DFT results

Crystal	Symmetry	Functional	Remark	Atomic volume [A^3/atom]	experimental value
ordered Mg$_{0.5}$Zn$_{0.5}$O	P$\bar{6}$m2, #187	SCAN	-	11.1	-
InAlO3	Pnma	HSE06	-	9.7	-
YWN$_{3}$	Pmc2$_{1}$, #26	HSE06	-	12.8	-
ordered Ba$_{0.5}$Ca$_{0.5}$As	P$\bar{6}$m2, #187	r2SCAN+D4	-	31.3	-
PdNiSn$_{2}$	P4mm, #99	PET-OMat-S (machine-learned potential)	-	18.3	-
RuPdSb	F$\bar{4}$3m, #216	r2SCAN+SOC	-	18.5	-
Hf2TaSe6	C2/m	rev-vdW-DF2	-	24.7	-
MoCo$_{2}$Cu	I4/mmm, #139	PBEsol	doubtful: it relaxed to a cell whose proportions differ from the given one's by over 8%	11.5	-
BaPtPdIn$_{2}$	P4/nmm, #129	PBEsol	-	23.9	-
Ca$_{2}$GaAl$_{2}$	C2/m, #12	PET-OMat-S (machine-learned potential)	-	24.4	-
ordered K<sub>0.25</sub>Rb<sub>0.75</sub>Cl<sub>2</sub>F	#139	HSE06	-	27.2	-
BiInO$_{3}$	Pna2$_{1}$, #33	PET-OMat-S (machine-learned potential)	-	14.6	volume = 13.99 Å³/atom (diffraction)